Calculated properties

## PdNi3 (Pmmm)
DFT (LDA) results
DOS near E<sub>F</sub> (about ±0.2 eV): 1.684 states/eV per atom
average Fermi velocity: 2.161 10⁵ m/s
spin polarisation near the Fermi level: -74.65 %
largest local spin magnetic moment μ<sub>spin</sub>: 0.663 μ_B

## TiVSiGe (Pm, monoclinic), (010) biaxial strain, ε = +1.6%
PW91 results
DOS near E<sub>F</sub> (about ±0.2 eV): 0.631 states/eV per atom
average Fermi velocity: 3.400 10⁵ m/s

## WMoN<sub>2</sub> (P3m1, trigonal), P = 2 GPa
DFT (r2SCAN) results
DOS near E<sub>F</sub> (about ±0.2 eV): 0.308 states/eV per atom

## rhombohedral bismuth ferrite, (0001) biaxial strain, ε = -3%
DFT (PBE) results
remark: not the ground state
DOS near E<sub>F</sub> (about ±0.2 eV): 0.608 states/eV per atom
spin polarisation near the Fermi level: -57.07 %
largest local spin magnetic moment μ<sub>spin</sub>: 2.948 μ_B
half-trace of the in-plane stress tensor (compression negative): -6.850 GPa
expt.: unstrained BiFeO3 (rhombohedrally distorted perovskite, R3c): ordered moment 4.11 μB (single crystal, for Fe)